First-principles data

dhcp Al | GGA-PBEsol | V/N: 16 Å³ per atom; vs expt.: Al (Fm-3m): volume 16.60 Å³/atom (diffraction)
HfTa$_{3}$C$_{4}$ in Pm$\bar{3}$m, no. 221 | vdW-DF-cx (remark: doubtful) | near-Fermi-level density of states (DOS, window half-width ≈ 0.2 eV): 0.280 states/eV per atom
WReSe$_{4}$, atomically thin sheet | vdW-DF2 | work function φ: 4.5 eV
MnSe in R-3m, +2% biaxial strain in the (11-20) plane | LDA | largest atomic spin magnetic moment: 3.935 Bohr magnetons | highest Γ-point phonon frequency of the simulation cell: 182.9 cm-1 | elastic strain energy: 6.886 meV per atom | half-trace of the in-plane stress tensor (compression negative): 2.994 GPa
MgGeN$_{2}$ in P3m1, no. 156, -1.5% uniaxial deformation along [0001] | TPSS | elastic strain energy: 3.225 meV per atom | uniaxial normal stress (compression negative): -3.707 GPa
BaCaNI in Pmm2, no. 25 | GGA-PBEsol | ρ: 4.071 g/cm3 | mean nearest-neighbour distance: 2.576 Å | lattice parameter along the a axis: 3.958 Å | unit-cell parameter b: 4.203 Å | cell parameter along the c axis: 7.805 Å | avg. NN distance at the N site (4 neighbors): 2.423 Å
Ti$_{2}$NbMoAl$_{12}$ in Pmmm, no. 47, -1% (100) biaxial strain | GGA-PBEsol | theoretical band gap E$_{g}$: 0.0 eV
InGaP2 in P3m1 | LDA | theoretical band gap E$_{g}$: 0.5 eV; vs expt.: Ga0.5In0.5P (alloy, F-43m): band gap 1.9 eV (298 K, direct, random alloy (disordered Ga/In))
ordered W$_{0.5}$Mo$_{0.5}$O$_{3}$, atomically thin sheet, biaxially strained in plane by +3% | LAK (remark: doubtful) | electron affinity: 7.8 eV
MoSSe in P$\bar{3}$m1, no. 164, (0001)-plane biaxial strain: -4.5%, cell clamped out of plane | GW (G₀W₀@PBE) (remark: doubtful) | theoretical band gap E$_{g}$: 1.1 eV; vs expt.: MoSSe (Janus 1H monolayer, P3m1): optical gap 1.75 eV (monolayer, 77 K, photoluminescence)
antifluorite Rb2S in Fm-3m, -1% biaxial strain in the (001) plane | GGA-PBEsol | lowest optical-branch frequency at the BZ center (negative for an imaginary mode): 84.40 cm-1
ordered Zr$_{0.25}$Ti$_{0.75}$Si$_{2}$ in C222, no. 21, -1% uniaxial deformation along [100] | GGA-PBEsol | V/N: 14 Å³ per atom
BN in P$\bar{6}$m2, no. 187, +3% (0001) biaxial strain | LDA (remark: doubtful) | harmonic average of the effective mass of holes over crystal directions: 0.938 m_0
wurtzite MgSe in P6$_{3}$mc, no. 186 | PBE0@PBE | theoretical band gap E$_{g}$: 4.3 eV; vs expt.: MgSe (zincblende, F-43m): band gap 4.0 eV
Ga2ZnO4 in R3m | GGA-PBE | theoretical minimum vertical band gap: 1.152 eV
InSbTe$_{3}$, atomically thin sheet, uniaxial ε = +1% along the shortest lattice translation | GGA-PBE (remark: doubtful) | ionization potential: 4.9 eV
CrTi$_{4}$NbN$_{6}$ in P$\bar{3}$m1, no. 164 | PET-OMat-S (machine-learned potential) | V/N: 10 Å³ per atom
MoSe2, sheet | PBEsol+SOC | theoretical minimum vertical band gap: 1.481 eV
Li$_{2}$BiSbS$_{6}$ in R$\bar{3}$, no. 148 | GGA-PBE | near-Fermi-level density of states (DOS, window half-width ≈ 0.2 eV): 0.645 states/eV per atom
LiH2N in P-421m | PBE+D3 | V/N: 7 Å³ per atom; vs expt.: LiH2N (I-4): volume 8.13 Å³/atom (diffraction)
InI3, sheet | r²SCAN | formation energy: -0.8 eV atom⁻¹
CdMnSe$_{2}$ in R$\bar{3}$m, no. 166, +1.2% (0001) biaxial strain | GGA-PBEsol | near-Fermi-level density of states (DOS, window half-width ≈ 0.4 eV): 0.178 states/eV per atom | largest atomic spin magnetic moment: 4.206 Bohr magnetons | elastic strain energy: 1.624 meV per atom | half-trace of the in-plane stress tensor (compression negative): 1.182 GPa
antifluorite K$_{2}$O | LDA (remark: without LO-TO splitting) | highest phonon wavenumber at q = 0 (without LO–TO splitting): 236 cm-1
Hf$_{3}$NbSe$_{8}$ in C2/m, no. 12 | LDA | V/N: 23 Å³ per atom